DFT results

PET-OMat-S (machine-learned potential) predicts that the (11-20) face of CuPt-ordered InAlP2 (6.0 Å film) has a surface energy of 0.72 J/m2.

DFT (r2SCAN) gives neutral interstitial nitrogen (N(i)) in Ge3 Ti5 in P63/mcm (32-atom cell) a density of states within about 0.4 eV of the Fermi level of 0.649 states/eV per atom.

DFT-LDA predicts that an indium-for-germanium substitution (InGe) in germanium disulfide in Ibam (under -2.4% of biaxial strain in the (001) plane, 1 in 12) (remark: doubtful: the run may have ended in a false, metastable or unconverged electronic or spin state) has a net spin moment of the cell of 0.154 μB and a largest spin moment on one atom of 0.032 μB.

rev-vdW-DF2 gives a freestanding sheet of Bi1 Sb1 Sn1 Te4 in R3m (2 layers) a cleavage energy of 0.34 J/m2.

GFN1-xTB (tight binding) gives Ge1 N8 Si4 Zr1 in Pm (remark: doubtful: the cell and its end members may not have kept one structure) an energy of mixing from GeSi2N4 and ZrSi2N4 in the P21/m structure of -139.7 meV/atom.

As measured, FeB (Pnma) has a work function of 3.6 eV. rev-vdW-DF2 gives the (010) face of beta-iron monoboride (8.8 Å film) a work function of 5.14 eV.

DFT (r2SCAN) gives hafnium titanate in C2/m a volume of 13.1 Å³/atom.

DFT (PBE) gives the (100) face of As1 Mo2 P1 in Pmn21 (5.0 Å film) a mean distance to the nearest neighbour of 2.432 Å, a distance between the film's outermost nuclei of 3.674 Å and a shortest distance between two atoms of 2.350 Å.

HSE06@PBE gives the (110) face of C2 Li4 N3 P1 in Amm2 (4.0 Å film) a calculated smallest direct gap of 4.087 eV.

r2SCAN+D3(BJ) predicts that a freestanding sheet of Ag1 Bi1 P2 Se6 in R-3 (1 layer) has a cleavage energy of 0.29 J/m2.

In the lab, ZrO2 (tetragonal, P42/nmc) shows a smallest direct gap of 5.87 eV (film, nanostructure, 5 nm layers in Al2O3 nanolaminate, Al2O3 absorption subtracted, optical transmission and reflection). GLLB-SC predicts that the (100) face of t-zirconia (5.4 Å film) has a calculated smallest direct gap of 5.301 eV.

LAK gives a freestanding sheet of Ge1 Sb2 Se4 in R3m (1 layer) (remark: doubtful) an ionization energy of 4.85 eV.

DFT (PBEsol) gives Ag2 Gd1 Li1 in P4/mmm a volume of 20.6 Å³/atom.

DFT (r2SCAN) predicts that a phosphorus-for-arsenic substitution (PAs) (next to 2 Al and 2 In) in Al1 As3 In2 in I-4m2 (1 in 15) has a substitution energy of -0.03 eV.

DFT (PBE) gives a neutral carbon vacancy defect (VC) (next to 6 Ti) in C1 Hf1 N1 Ti1 in R3m (32-atom cell, from the pure elements) (remark: doubtful: it includes the strain energy of another functional's geometry) a defect formation energy of 0.98 eV.

Experiment gives undoped ZnAl2Se4 (I-4) a band gap of 3.68 eV (single crystal, 10 K, direct, from A exciton series limit, E||c, excitonic reflection spectra). DFT (PBEsol) gives a neutral aluminum vacancy defect (VAl) (site 1 of 2) in zinc aluminum selenide in I-4 (35-atom cell) a calculated widest gap near the Fermi level of 1.877 eV and a calculated gap between filled and empty levels of 0.080 eV.

DFT (PBE) predicts that a neutral scandium vacancy defect (VSc) in In1 N3 Sc2 in I4/mmm (30-atom cell) (remark: doubtful: the moment doesn't fit the electron count, so bands are partly filled on this k-mesh) has a calculated widest gap near the Fermi level of 1.021 eV and a calculated gap between filled and empty levels of 0.000 eV.

DFT (PBE) gives a neutral cadmium vacancy defect (VCd) (site 3 of 4) in Cd1 S2 Zn1 in P3m1 (48-atom cell) (remark: doubtful: the moment doesn't fit the electron count, so bands are partly filled on this k-mesh) a calculated widest gap near the Fermi level of 0.974 eV and a calculated gap between filled and empty levels of 0.000 eV.

DFT (PBE) gives a phosphorus-for-germanium substitution (PGe) (site 1 of 3) in Ge1 Sn1 in P3m1 (1 in 12) a density of states within about 0.4 eV of the Fermi level of 0.195 states/eV per atom.

RPBE gives Ag substituting for Pd in Pd in Fm-3m (1 in 27) (remark: doubtful) a density of states within about 0.4 eV of the Fermi level of 1.557 states/eV per atom.

HSE06@PBE predicts that a neutral oxygen vacancy defect (VO) (next to 2 Li and 1 Ta) in Li2 Nb1 O6 Ta1 in Amm2 (30-atom cell) has a calculated widest gap near the Fermi level of 3.144 eV and a calculated gap between filled and empty levels of 2.219 eV.

DFT-LDA predicts that the (010) face of Ge1 Ni1 Pd1 Si1 in Pmc21 (17.7 Å film) has a density of states within about 0.2 eV of the Fermi level of 0.374 states/eV per atom.

DFT (PBE) gives the (010) face of Hf1 Nb1 O4 in Pmmn (5.4 Å film) a calculated band gap of 0.00 eV.

In the lab, MoGe2 (Pnma) shows a = 6.343, b = 3.451, c = 8.582 Å (diffraction, on the paper's own axes). DFT (PBE) gives orthorhombic molybdenum digermanide a lattice constant a of 6.398 Å, a lattice constant b of 3.475 Å and a lattice constant c of 8.635 Å.

PBE+D3 predicts that the (11-20) face of Au1 Cd1 in P-6m2 (7.6 Å film) has a work function of 4.32 eV.

MACE-MPA-0+D3(BJ) (machine-learned potential) predicts that Al2 As1 B2 N2 P1 in Pmm2 (remark: doubtful: it relaxed to a cell whose proportions differ from the given one's by over 8%) has a volume of 13.2 Å³/atom.

DFT (PBE) predicts that the (100) face of Cu1 In2 P1 S2 in I-4m2 (6.0 Å film) (remark: doubtful) has a work function of 4.52 eV.

DFT (r2SCAN) gives a neutral aluminum interstitial (Al(i)) in tetragonal gamma-lithium aluminate (32-atom cell, from the pure elements) (remark: doubtful: it includes the strain energy of another functional's geometry) a defect formation energy of 5.01 eV.

DFT (PBE) gives a manganese-for-lithium substitution (MnLi) in Heusler LiAg2In (1 in 8) a density of states within about 0.4 eV of the Fermi level of 0.316 states/eV per atom, a spin polarisation near the Fermi level of -8.59 %, a net spin moment of the cell of 4.2 μB and a largest spin moment on one atom of 4.148 μB.

DFT (PBEsol) gives a bismuth-for-titanium substitution (BiTi) in C1 Hf1 N2 Ti2 in P-3m1 (1 in 8) a density of states within about 0.4 eV of the Fermi level of 0.315 states/eV per atom.

DFT (PBEsol) predicts that a copper-for-zinc substitution (CuZn) (site 1 of 2) in tarbuttite (HZn2PO5) (1 in 8) has a lattice constant a of 5.551 Å, a lattice constant b of 5.625 Å, a lattice constant c of 6.510 Å, a mean distance from the doped site to its 5 nearest neighbours of 2.027 Å and a change in volume per atom of -0.234 %.

DFT (PBE) predicts that the (010) surface of MnP-type NiSi in Pnma (5.1 Å film) has a mean distance to the nearest neighbour of 2.269 Å, a distance between the film's outermost nuclei of 3.192 Å and a shortest distance between two atoms of 2.265 Å.